InGaAlAs3 (P3m1, trigonal) was studied in DFT-PBEsol, where its shear modulus (VRH average) equals 35.06 GPa, its aggregate Young's modulus Y (VRH) equals 89.07 GPa, its C11 equals 116.2 GPa, its C12 equals 40.19 GPa and its C13 equals 34.74 GPa.
Within DFT-PBEsol, Ag3Al2GaO6 (C2/m, monoclinic) is found to have a shear modulus (VRH average) of 59.03 GPa, an aggregate Young's modulus Y (VRH) of 158.3 GPa, a maximum zone-centre phonon frequency ω_max of the modelled cell of 679.5 cm⁻¹, an E_mix (ref. AgAlO2 and AgGaO2, both R-3m) of 4.227 meV per atom, a Voigt-Reuss-Hill Poisson ratio ν_VRH of 0.341 and an aggregate compressional wave velocity VP of 6.053 km/s.
Within SevenNet-l3i5 (machine-learned potential), Sc2O2Se (P-3m1, trigonal) is found to have a shear modulus (VRH average) of 48.98 GPa, an aggregate Young's modulus Y (VRH) of 127.3 GPa, a C11 of 166.8 GPa, a C12 of 77.33 GPa, a C13 of 70.72 GPa and a C33 of 182.4 GPa.
BaTl2Se4 (Cccm) was studied in PET-OMat-S (machine-learned potential), where its shear modulus (VRH average) equals 11.21 GPa, its aggregate Young's modulus Y (VRH) equals 28.82 GPa, its Voigt-Reuss-Hill Poisson ratio ν_VRH equals 0.285, its aggregate compressional wave velocity VP equals 2.492 km/s, its vt (polycrystal) equals 1.365 km/s and its elastic Debye temperature θD equals 139.9 K.
strontium thioaluminate (I422, tetragonal) was studied in DFT-PBEsol, where its shear modulus (VRH average) equals 24.98 GPa, its aggregate Young's modulus Y (VRH) equals 61.99 GPa, its C11 equals 61.50 GPa, its C12 equals 22.13 GPa and its C13 equals 19.93 GPa.
Within PET-OMat-S (machine-learned potential), Ga2Al5As5Bi2 (R3m, rhombohedral) is found to have a shear modulus (VRH average) of 29.09 GPa, an aggregate Young's modulus Y (VRH) of 74.08 GPa, a C11 of 96.71 GPa, a C12 of 32.70 GPa, a C13 of 31.76 GPa and a C33 of 104.0 GPa.
Pt2PdGa (Fmmm, orthorhombic) was studied in MACE-MPA-0 (machine-learned potential), where its shear modulus (VRH average) equals 47.45 GPa, its aggregate Young's modulus Y (VRH) equals 131.0 GPa, its maximum zone-centre phonon frequency ω_max of the modelled cell equals 225.3 cm⁻¹, its Voigt-Reuss-Hill Poisson ratio ν_VRH equals 0.381, its aggregate compressional wave velocity VP equals 4.005 km/s and its vt (polycrystal) equals 1.758 km/s.
Within MACE-MPA-0 (machine-learned potential), Nb3Mo4 (R3m, rhombohedral) is found to have a shear modulus (VRH average) of 80.87 GPa, an aggregate Young's modulus Y (VRH) of 220.5 GPa, a C11 of 382.0 GPa, a C12 of 206.6 GPa, a C13 of 232.7 GPa and a C33 of 313.2 GPa.
Within PET-MAD-S 1.6 (machine-learned potential), LaSi2Al2 (I4/mmm, tetragonal) is found to have a shear modulus (VRH average) of 17.16 GPa, an aggregate Young's modulus Y (VRH) of 48.26 GPa, a C11 of 109.2 GPa, a C12 of 83.82 GPa, a C13 of 70.10 GPa and a C33 of 108.8 GPa.
Ni2Ge3O8 (C2/m, monoclinic) was studied in PET-OMat-S (machine-learned potential), where its shear modulus (VRH average) equals 81.62 GPa, its aggregate Young's modulus Y (VRH) equals 206.6 GPa, its Voigt-Reuss-Hill Poisson ratio ν_VRH equals 0.265, its aggregate compressional wave velocity VP equals 6.776 km/s, its vt (polycrystal) equals 3.830 km/s and its elastic Debye temperature θD equals 576.7 K.
RhClBr2 (C2/m, monoclinic) was studied in MACE-MPA-0+D3(BJ) (machine-learned potential), where its shear modulus (VRH average) equals 14.41 GPa, its aggregate Young's modulus Y (VRH) equals 37.04 GPa, its maximum zone-centre phonon frequency ω_max of the modelled cell equals 275.9 cm⁻¹ and its Voigt-Reuss-Hill Poisson ratio ν_VRH equals 0.286.
Within DFT-PBEsol, Cs2LiAlCl6 (Fm-3m, cubic) is found to have a shear modulus (VRH average) of 13.05 GPa, an aggregate Young's modulus Y (VRH) of 33.40 GPa, a C11 of 35.16 GPa, a C12 of 20.39 GPa and a C44 of 19.09 GPa.
Within DFT-PBEsol, KLiZnTe2 (I-4m2) is found to have a shear modulus (VRH average) of 11.17 GPa, an aggregate Young's modulus Y (VRH) of 28.92 GPa, a C11 of 56.59 GPa, a C12 of 6.65 GPa and a C13 of 11.74 GPa.
SrRhNi (Imma) was studied in PET-OMat-S (machine-learned potential), where its shear modulus (VRH average) equals 40.77 GPa, its aggregate Young's modulus Y (VRH) equals 106.2 GPa, its Voigt-Reuss-Hill Poisson ratio ν_VRH equals 0.302, its aggregate compressional wave velocity VP equals 4.349 km/s, its vt (polycrystal) equals 2.317 km/s and its elastic Debye temperature θD equals 293.2 K.
Within PET-OMat-S (machine-learned potential), ordered Sr0.5Ca0.5PtGe3 (Amm2, orthorhombic) is found to have a shear modulus (VRH average) of 27.22 GPa, an aggregate Young's modulus Y (VRH) of 73.10 GPa, a Voigt-Reuss-Hill Poisson ratio ν_VRH of 0.343, an aggregate compressional wave velocity VP of 3.864 km/s, a vt (polycrystal) of 1.890 km/s and an elastic Debye temperature θD of 229.9 K.
Within MACE-MPA-0 (machine-learned potential), Rh4Ni (I4/m, tetragonal) is found to have a shear modulus (VRH average) of 122.5 GPa, an aggregate Young's modulus Y (VRH) of 318.8 GPa, a C11 of 401.7 GPa, a C12 of 185.4 GPa, a C13 of 209.6 GPa and a C33 of 384.7 GPa.
NbVRu2 (P4/mmm, tetragonal) was studied in MACE-MPA-0 (machine-learned potential), where its shear modulus (VRH average) equals 66.43 GPa, its aggregate Young's modulus Y (VRH) equals 181.2 GPa, its C11 equals 299.9 GPa, its C12 equals 165.3 GPa, its C13 equals 185.0 GPa and its C33 equals 332.1 GPa.
B2 YZn was studied in PET-OMAD-S (machine-learned potential), where its shear modulus (VRH average) equals 30.30 GPa, its aggregate Young's modulus Y (VRH) equals 77.68 GPa, its C11 equals 83.12 GPa, its C12 equals 47.38 GPa, its C44 equals 43.17 GPa and its Voigt-Reuss-Hill Poisson ratio ν_VRH equals 0.282. In the lab, it shows a C11 of 99.7 GPa (single crystal, single-crystal measurement), a C12 of 46.5 GPa (single crystal, single-crystal measurement) and a C44 of 47.3 GPa (single crystal, single-crystal measurement).
Within SOGGA, CsZnBiBr6 (P312, trigonal) is found to have a shear modulus (VRH average) of 4.62 GPa, an aggregate Young's modulus Y (VRH) of 12.44 GPa, a C11 of 23.81 GPa, a C12 of 12.98 GPa and a C13 of 9.86 GPa.
Y2S2Se (Immm) was studied in DFT (LDA), where its shear modulus (VRH average) equals 27.41 GPa, its aggregate Young's modulus Y (VRH) equals 70.97 GPa, its Voigt-Reuss-Hill Poisson ratio ν_VRH equals 0.295, its aggregate compressional wave velocity VP equals 4.781 km/s and its vt (polycrystal) equals 2.580 km/s.
Within PET-OMAD-S (machine-learned potential), Ca2PtAu5Al4 (Cmmm, orthorhombic) is found to have a shear modulus (VRH average) of 43.42 GPa, an aggregate Young's modulus Y (VRH) of 114.3 GPa, a maximum zone-centre phonon frequency ω_max of the modelled cell of 358.4 cm⁻¹, a Voigt-Reuss-Hill Poisson ratio ν_VRH of 0.316, an aggregate compressional wave velocity VP of 4.002 km/s and a vt (polycrystal) of 2.075 km/s.
Within PET-OMAD-S+D3(BJ) (machine-learned potential), InGeBiS (P3m1, trigonal) is found to have a shear modulus (VRH average) of 20.04 GPa, an aggregate Young's modulus Y (VRH) of 51.89 GPa, a C11 of 76.49 GPa, a C12 of 25.20 GPa, a C13 of 28.47 GPa and a C33 of 62.76 GPa.
Within PET-MAD-S 1.6 (machine-learned potential), Cu2HgGeTeS2Se (Cm, monoclinic) is found to have a shear modulus (VRH average) of 22.93 GPa, an aggregate Young's modulus Y (VRH) of 60.95 GPa, a maximum zone-centre phonon frequency ω_max of the modelled cell of 309.6 cm⁻¹, an E_mix (ref. Cu2HgGeS3Se and Cu2HgGeTe3Se, both Cm) of 22.96 meV per atom, a Voigt-Reuss-Hill Poisson ratio ν_VRH of 0.329 and an aggregate compressional wave velocity VP of 3.839 km/s.
Within EAM (force field), CoNiPd (Imm2, orthorhombic) is found to have a shear modulus (VRH average) of 52.80 GPa, an aggregate Young's modulus Y (VRH) of 143.0 GPa, a Voigt-Reuss-Hill Poisson ratio ν_VRH of 0.354, an aggregate compressional wave velocity VP of 4.852 km/s, a vt (polycrystal) of 2.307 km/s and an elastic Debye temperature θD of 332.9 K.
Hf2TiSe6 (P-3m1, trigonal) was studied in rVV10, where its shear modulus (VRH average) equals 23.08 GPa, its aggregate Young's modulus Y (VRH) equals 57.14 GPa, its C11 equals 109.0 GPa, its C12 equals 24.23 GPa, its C13 equals 12.94 GPa and its C33 equals 43.63 GPa.
Cd2ScIn3O8 (R-3m, rhombohedral) was studied in MACE-MPA-0+D3(BJ) (machine-learned potential), where its shear modulus (VRH average) equals 44.50 GPa, its aggregate Young's modulus Y (VRH) equals 120.3 GPa, its maximum zone-centre phonon frequency ω_max of the modelled cell equals 589.9 cm⁻¹, its E_mix (ref. CdIn2O4 and CdSc2O4, both Fd-3m) equals 16.72 meV per atom, its Voigt-Reuss-Hill Poisson ratio ν_VRH equals 0.351 and its aggregate compressional wave velocity VP equals 5.546 km/s.
Within SevenNet-0 (machine-learned potential), Ge3Se5O (P1, triclinic) is found to have a shear modulus (VRH average) of 11.77 GPa, an aggregate Young's modulus Y (VRH) of 30.54 GPa, a maximum zone-centre phonon frequency ω_max of the modelled cell of 673.2 cm⁻¹, an E_mix (ref. GeO2 and GeSe2, both P3121) of 53.79 meV per atom, a Voigt-Reuss-Hill Poisson ratio ν_VRH of 0.298 and an aggregate compressional wave velocity VP of 3.069 km/s.
Within SevenNet-0 (machine-learned potential), Pd9Mg2Cd (P-3m1, trigonal) is found to have a shear modulus (VRH average) of 25.71 GPa, an aggregate Young's modulus Y (VRH) of 72.27 GPa, a C11 of 173.4 GPa, a C12 of 109.9 GPa, a C13 of 99.70 GPa and a C33 of 181.9 GPa.
Ca4SOF4 (C2/m, monoclinic) was studied in SevenNet-0 (machine-learned potential), where its shear modulus (VRH average) equals 33.50 GPa, its aggregate Young's modulus Y (VRH) equals 86.92 GPa, its Voigt-Reuss-Hill Poisson ratio ν_VRH equals 0.297, its aggregate compressional wave velocity VP equals 6.265 km/s, its vt (polycrystal) equals 3.364 km/s and its elastic Debye temperature θD equals 444.3 K.
ordered Pb2AsCl0.5Br0.5 (P2/m, monoclinic) was studied in SevenNet-l3i5 (machine-learned potential), where its shear modulus (VRH average) equals 9.68 GPa, its aggregate Young's modulus Y (VRH) equals 26.65 GPa, its Voigt-Reuss-Hill Poisson ratio ν_VRH equals 0.376, its aggregate compressional wave velocity VP equals 2.556 km/s, its vt (polycrystal) equals 1.139 km/s and its elastic Debye temperature θD equals 122.5 K.
Within DFT-r2SCAN, SrMgSi (Pnma, orthorhombic) is found to have a shear modulus (VRH average) of 35.38 GPa, an aggregate Young's modulus Y (VRH) of 84.51 GPa, a Voigt-Reuss-Hill Poisson ratio ν_VRH of 0.194, an aggregate compressional wave velocity VP of 5.521 km/s and a vt (polycrystal) of 3.400 km/s.
Within PET-OMat-S (machine-learned potential), RbGaGeBr6 (P312) is found to have a shear modulus (VRH average) of 4.65 GPa, an aggregate Young's modulus Y (VRH) of 12.51 GPa, a C11 of 24.38 GPa, a C12 of 16.34 GPa, a C13 of 6.61 GPa and a C33 of 18.19 GPa.